Computed values

compound	symmetry	case	method	remark	result	experiment
cubic lead lutetium niobium oxide Pb₂LuNbO₆	Fm3̄m, no. 225	-	DFT-PBE	-	conduction-band effective mass 0.27 m_e	-
trigonal MoRu₂Ir₂Al₄ intermetallic	P3m1, no. 156	uniaxial strain ε = +1.5% along [0001]	DFT-PBEsol	-	V/N 17 Å³/atom	-
monoclinic SnGeSiSe₆	P2, no. 3	-	PBEsol+D3(BJ)	doubtful: the gap is so narrow that the bands may be inverted	direction-averaged hole mass m_h (harmonic mean) 0.952 m_e	-
orthorhombic Ba₂SrMn₅ intermetallic	Ama2, no. 40	-	DFT-PBE	-	magnetic moment per atom 0.0 μB per atom	-
trigonal ordered CuGa₀.₅Al₀.₅O₂	P3̄m1, no. 164	-	DFT (r2SCAN)	doubtful	direction-averaged hole mass m_h (harmonic mean) 4.178 m_e	-
WC-type niobium nitride	-	-1.6% (0001) biaxial strain	MACE-MPA-0 (machine-learned potential)	-	V/N 11 Å³/atom	unstrained NbN (P-6m2): volume = 10.44 Å³/atom (diffraction)
orthorhombic W₂AlNi intermetallic	Pmm2, no. 25	at a pressure of 8 GPa	DFT (LDA)	-	DOS at E_F 0.961 states/eV per atom; avg. Fermi velocity v_F 2.712 10⁵ m/s	-
monoclinic ordered Sn₀.₅GeSi₁.₅N₄	Pm, no. 6	-	DFT-PBEsol	-	E_f -0.5 eV atom⁻¹	-